Simulation summary

At the r2SCAN+rVV10 level, the (100) surface of Pd5GeSb (P4/mmm) shows a work function Φ of 4.5 eV.
At the r2SCAN+rVV10 level, Ta₃GaAl (No. 65) shows a magnetic moment of 0.0 μB per atom.
At the G₀W₀@r2SCAN, with spin-orbit coupling where it matters, averaged at 300 K, over all directions level, Ga₇AlSb₄As₄ (No. 111) (start: r²SCAN, carriers: holes) shows a direction-averaged hole mass from G0W0 of 0.24 m0.
According to DFT-r2SCAN, Nb₄CoSi (No. 124) has a ΔHf of -0.3 eV/atom.
According to DFT-r2SCAN, Rb₂GeH₂ (No. 2) has an average volume per atom of 36 Å³/atom.
According to Boltzmann equation in PET-MAD, on a structure that the potential relaxed and DFT didn't, Sr₂ZnSb₂ (No. 36) (temperature: 300) has a ratio of coherences' conductivity κC to total lattice thermal conductivity at room temperature (Boltzmann equation, machine-learned force field) of 16.41 %, a four-phonon scattering rate normalized to the total rate for heat-carrying phonons at room temperature (BTE with MLP force constants) of 7.7 %, a phonon mean free path at 50% cumulative lattice thermal conductivity at room temperature (BTE, machine-learning potential) of 10.3 nm, a lattice thermal conductivity along the a axis at room temperature from the Boltzmann transport equation with a machine learning interatomic potential of 1.47 W m-1 K-1, a κ_lat along the b axis at room temperature from the phonon Boltzmann equation with a machine-learned potential of 0.71 W m-1 K-1 and a lattice thermal conductivity along the c axis at room temperature (BTE, MLIP) of 0.98 W m-1 K-1. In the lab, Sr2ZnSb2 (P63/mmc) shows a thermal conductivity of 0.63 W/(m K) (polycrystal, 280 K, less the electrons' part, PPMS four-probe thermal transport).
At the DFT-r2SCAN level, an AlHfTe₃(0001) slab (No. 148) shows a surface formation energy of 0.0 J m-2.
At the DFT-r2SCAN level, KBaTiNbO₆ (No. 160) shows an algebraically smallest principal piezoelectric strain constant under a polar-axis field of 6.0 pC/N and a maximum thickness-shear mode (TSM) coupling k² of 88.1 %.
According to DFT-r2SCAN, Na₂SbAsSe₄ (No. 5) has an electronic dielectric permittivity εel (r2SCAN meta-GGA) of 9.24.
According to DFT-r2SCAN, Al₂Ti₂SnGeSiO₁₃ (No. 143) (remark: without LO-TO splitting) has a maximum zone-center phonon frequency (no LO-TO splitting) of 1165 1/cm.
At the DFT-r2SCAN level, LaScPd₂Bi₂ (No. 160) (temperature: 300) shows a lattice thermal conductivity κL in the c direction at room temperature from the phonon BTE with the r2SCAN functional of 2.06 W m-1 K-1.
At the DFT-r2SCAN level, Zn₃InPTe₃ (No. 160) shows a bulk elastic modulus of 54 GPa.